First-principles data

crystal; symmetry; expt.; theory; remark; result
rhombohedral B4C; -; -; DFT (r2SCAN); -; ε_inf 7.84
HoMnO3; P63cm; optical gap = 1.35 eV (powder, absorption edge); BEEF-vdW; 4f levels left out; calculated band gap 0.64 eV